First-principles data

With r²SCAN, we obtain for TaAu intermetallic (Pmma, No. 51) an average volume per atom of 17.2 A^3/atom.

Calculations on AgCNS (C2/c) (at 8 GPa) with LDA yield an average volume per atom of 13.5 A^3/atom. When AgCNS (C2/c) at ambient pressure is measured, the volume is 18.00 Å³/atom (293 K, diffraction).